Computed values

Crystal  Symmetry  System  experimental value  Method  Volume [Å³ per atom]
rock-salt TiC  Fm-3m  +1% uniaxial strain along [001]  unstrained TiC (Fm-3m): volume = 10.13 Å³/atom (diffraction)  MACE-MPA-0 (machine-learned potential)  10
Mo6CoCu  Pm-3  -  -  MS2  14
Li2NbOsS6  R3  -  -  GGA-PBE  18
W5Ni  Cmmm  under 7.5 GPa pressure  -  CHGNet 0.3.0 (machine-learned potential)  15
ordered W0.25Mo0.75Te2  Pmm2  (010) biaxial strain, ε = +2%  -  r2SCAN+rVV10  27
BaSnS3  P3m1  -  -  optB88-vdW  30
Li5NCl2  R-3m  under 6 GPa pressure  -  PET-MAD-S 1.6+D3(BJ) (machine-learned potential)  12
HgMg3S2Se2  P3m1  -  -  SevenNet-0 (machine-learned potential)  26
TiBi  P63/mmc  -  -  GGA-PBEsol  23
Pb3SnTi2O9  P4/mmm  -  -  MACE-MPA-0 (machine-learned potential)  13
Ge3S2Se  Immm  -  -  optB88-vdW  22
GeSi2  C2/m  (001) biaxial strain, ε = +1.5%  -  PW91  22
ordered Sn0.25Si0.75  P-4m2  -  -  optB88-vdW  24
PtNiSi2  Pmc21  -  -  GGA-PBE  14
SrTiO3  Pm-3m  at 20 GPa  SrTiO3 (Pm-3m) at ambient pressure: volume = 11.91 Å³/atom (diffraction)  optB88-vdW  11
Ge6STe5  P1  (001) biaxial strain, ε = +0.5%  -  SevenNet-0 (machine-learned potential)  28